Calculated properties

Compound, Symmetry, System, Theory, Result, experimental value
Ge1 O8 Si2 Ti1, Immm, -, TASK, harmonic mean of the directional hole effective masses 1.470 m_0, -
Mo3Rh, P63/mmc, -, PET-OMat-S (machine-learned potential), enthalpy of formation 0.10 eV/atom, -
alpha-SnS, Pnma, +1% uniaxial strain along [001], HSE06 hybrid DFT, theoretical energy band gap 1.39 eV, "unstrained SnS (alpha-SnS, orthorhombic Pnma): band gap 1.05 eV"
Ba1 Si1 Sr1, P4_2/mmc, -, r2SCAN meta-GGA, wavenumber of the lowest-lying optical phonon at the Brillouin zone centre (negative if imaginary) 32.67 cm-1, -
In1 La1 Te2, R3m, -, DFT (PBEsol), wavenumber of the lowest-lying optical phonon at the Brillouin zone centre (negative if imaginary) 51.82 cm-1, -
L12 ZrIr3, Pm-3m, -, DFT-LDA, mean atomic volume 15.1 Å^3/atom, volume 15.29 Å³/atom (diffraction)
β-gallium selenide, P6_3/mmc, -1% biaxial strain in the (10-10) plane, r2SCAN+D3(BJ), wavenumber of the lowest-lying optical phonon at the Brillouin zone centre (negative if imaginary) 19.33 cm-1, -
Cu2 Hg1 S4 Sn1, I-42m, +2% uniaxial strain along [110], N12, wavenumber of the lowest-lying optical phonon at the Brillouin zone centre (negative if imaginary) 46.76 cm-1, -
barium thioaluminate, Ama2, -, DFT-LDA, electron effective mass 1.00 m_0, -
Cd1 Hg1 Se1 Te1, P3m1, -, PET-OMat-S (machine-learned potential), bulk elastic modulus 37 GPa, -
GeS2, Fdd2, +1.5% shear strain between [001] and [010], r2SCAN meta-GGA, static ε_r 6.2, -
Nb1 Sb1 W2, P4_2/mmc, -, DFT (PBEsol), elastic stiffness coefficient c33 381.6 GPa; elastic stiffness coefficient c44 93.15 GPa; Voigt-Reuss-Hill Poisson ratio ν_VRH 0.302; polycrystalline longitudinal elastic wave velocity v_l 5.155 km s⁻¹; v_t (polycrystal) 2.746 km s⁻¹; Debye temperature (elastic) 356.2 K, -